Computed values

r2SCAN+U gives F11Mo2Y (space group Ibam) an average volume per atom of 13.8 A^3/atom.
r2SCAN+rVV10 gives Rb2LiPS4 (space group Fddd) an average volume per atom of 26.9 A^3/atom.
r2SCAN+U gives Co3MnNa3O8 (space group R-3m) an average volume per atom of 10.0 A^3/atom.
r2SCAN+rVV10 gives RbKSiTeS2 (space group C2/m) an average volume per atom of 32.3 A^3/atom.
r2SCAN predicts that Ca2Mg12Pd7 (space group P-6) has an average volume per atom of 19.8 A^3/atom.
r2SCAN gives Ca2AgAl4Si3 (space group P-4m2) an average volume per atom of 19.7 A^3/atom.
r2SCAN predicts that Ag4Si2Y (space group Cmmm) has an average volume per atom of 18.1 A^3/atom.
r2SCAN gives barium sulfate (space group Cmcm) an average volume per atom of 17.0 A^3/atom. Experimentally, BaSO4 (Pnma) has a volume of 14.44 Å³/atom (293 K, diffraction).
r2SCAN+rVV10 predicts that Cl4KOV (space group C2) has an average volume per atom of 22.5 A^3/atom.
r2SCAN gives FrInSn (space group P4/nmm) an average volume per atom of 39.9 A^3/atom.
r2SCAN+rVV10 gives AgRbTe3Zr (space group P2_1/m) an average volume per atom of 32.1 A^3/atom.
r2SCAN+rVV10 gives Cd3Cs2I8 (space group Cm) an average volume per atom of 45.0 A^3/atom.
r2SCAN gives Ag4Sr (space group I4/mmm) an average volume per atom of 23.1 A^3/atom.
r2SCAN predicts that AlMg3Zn (space group C2/m) has an average volume per atom of 19.9 A^3/atom.
r2SCAN gives CoGeH2Pu (space group Cmcm) an average volume per atom of 11.7 A^3/atom.
r2SCAN+rVV10 predicts that C15H14F2N2O (space group P2_12_12) has an average volume per atom of 9.3 A^3/atom.